InGa2Al3Sb6 (No. 8) was studied in B3LYP, where its computed lowest direct band-gap energy E_dir equals 1.400 eV.
zinc blende gallium(III) nitride (+2.4% biaxial strain in the (001) plane, other dimensions held) was studied in GW (G0W0@PBE), where its computed lowest direct band-gap energy E_dir equals 2.448 eV. In the lab, unstrained GaN (zincblende, F-43m) shows a band gap of 3.3 eV (0 K, direct).
Within GW (G0W0@PBE), rock-salt PbSe (Fm-3m) (at 1 GPa) is found to have a computed lowest direct band-gap energy E_dir of 0.535 eV. In experiments on PbSe (rocksalt, Fm-3m) at ambient pressure, the smallest direct gap is 0.29 eV (300 K, direct).
AuPTe2O8 (No. 3) was studied in DFT (LDA), where its computed lowest direct band-gap energy E_dir equals 0.444 eV.
Within DFT-PBEsol, Sc3Al2N5 (No. 166) is found to have a computed lowest direct band-gap energy E_dir of 1.454 eV.
Within HSE06@PBE, WMoO6 (No. 4) (+0.75% uniaxial strain along [100]) (remark: doubtful: the cells may differ in a second way, such as a distortion that only some of them made, so their differences needn't come from the stated change) is found to have a computed lowest direct band-gap energy E_dir of 3.045 eV.
Within DFT-PBEsol, WCrO6 (No. 4) is found to have a computed lowest direct band-gap energy E_dir of 1.257 eV.
B1 aluminum nitride (+0.8% biaxial strain in the (111) plane) was studied in DFT-HSE06, where its computed lowest direct band-gap energy E_dir equals 7.047 eV. Experimentally, AlN (F-43m) has a smallest direct gap of 5.93 eV (film, spectroscopic ellipsometry).
TaNbO5 (C2/m) (at 6 GPa) was studied in HSE06@PBE, where its computed lowest direct band-gap energy E_dir equals 3.812 eV.
copper(I) oxide (No. 224) was studied in DFT-HSE06, where its computed lowest direct band-gap energy E_dir equals 1.946 eV. As measured, it has a band gap of 2.0 eV (cuprite).
Ge2Sc2Te5 (No. 164) was studied in HSEsol, where its computed lowest direct band-gap energy E_dir equals 1.115 eV.
LiHNb2O6 (R3) was studied in HSE03, where its computed lowest direct band-gap energy E_dir equals 4.459 eV.